{"compound": "O₈Ti₃W", "space_group": "P2", "method": "r²SCAN", "average nearest-neighbor distance around W (CN = 6) [Å]": 1.980, "average nearest-neighbor distance around Ti (CN = 6) [Å]": 1.993}
{"compound": "AlGa₂Ir₂La₂", "space_group": "Cm", "method": "PET-OMAD-S (machine-learned potential)", "average volume per atom [Å³ per atom]": 20.2}
{"compound": "PS₂SeZn", "space_group": "C2/m", "system": "isolated sheet, 1 layer", "method": "LDA", "calculated energy band gap [eV]": 1.78}
{"compound": "CuSn2", "space_group": "Fm-3m", "system": "(311) surface, 9.6 Å film", "method": "r²SCAN", "average nearest-neighbor distance ⟨d_NN⟩ [Å]": 2.673, "film thickness (nucleus to nucleus) [Å]": 8.361, "shortest interatomic distance [Å]": 2.550}
{"compound": "CSbTi₂", "space_group": "R3̄m", "system": "Oᵢ⁰, 28-atom cell, from the pure elements", "method": "GGA-PBEsol", "defect formation energy [eV]": -2.16}
{"compound": "Ge₂NbSc₂Ti", "space_group": "P4̄m2", "system": "Ta_Sc, 1 in 8", "method": "HSE", "density of states within about 0.4 eV of the Fermi energy [states/eV per atom]": 0.494}
{"compound": "Hf₃NbRh₁₂", "space_group": "Im3̄m", "method": "PET-OMAD-S (machine-learned potential)", "formation energy from the elements [eV atom⁻¹]": -0.70}
{"compound": "(1 0 0)-oriented MoN₃Y surface", "space_group": "Ama2", "system": "7.4 Å film", "method": "r²SCAN", "E_vac − E_CBM [eV]": 2.60}
{"compound": "NiS₂ (nickel disulphide)", "space_group": "Pnnm", "system": "(1 0 0) surface plane, 4.5 Å film", "experiment": "bulk NiS2 (pyrite, Pa-3): band gap = 0.3 eV", "method": "SOGGA", "calculated energy band gap [eV]": 0.00}
{"compound": "AsCrSe", "space_group": "P2₁3", "method": "GGA-PBEsol", "magnetic moment per atom [Bohr magnetons per atom]": 1.00}
{"compound": "V14MoIr", "space_group": "P4/mmm", "system": "neutral V vacancy (site 5 of 5), 32-atom cell, from the pure elements", "method": "HSE", "remark": "doubtful: it includes the strain energy of another functional's geometry", "defect formation energy [eV]": 2.97}
{"compound": "open-framework elemental silicon (Si24)", "space_group": "Cmcm", "experiment": "band gap = 1.3 eV (orthorhombic o-Si24 (CAS zeolite type), quasidirect, approximate)", "method": "GFN1-xTB (tight binding)", "calculated largest E_g near the Fermi energy [eV]": 0.477, "calculated occupied-unoccupied gap [eV]": 0.477}
{"compound": "Al₇Ti", "space_group": "C2/m", "system": "Va_Al⁰ (site 4 of 4), 32-atom cell, Al-rich", "method": "GGA-PBEsol", "defect formation energy [eV]": 1.68}
{"compound": "ZnMoO4", "space_group": "P2/c", "system": "(110) surface, 3.6 Å film", "experiment": "ZnMoO4 (P2/c): optical gap = 3.17 eV (at an unstated temperature, by optical absorption, on a powder of microcrystals)", "method": "r²SCAN", "calculated energy band gap [eV]": 3.62}
{"compound": "CoFe₂Pt₉", "space_group": "P4/mmm", "system": "Va_Co⁰, 48-atom cell, from the pure elements", "method": "BEEF-vdW", "remark": "not the ground state; doubtful: it includes the strain energy of another functional's geometry", "defect formation energy [eV]": 0.53}
{"compound": "Ge₃NTi₅", "space_group": "P6₃/mcm", "system": "Va_Ti⁰ (8-fold site), 36-atom cell", "method": "GGA-PBEsol", "density of states within about 0.4 eV of the Fermi energy [states/eV per atom]": 0.623}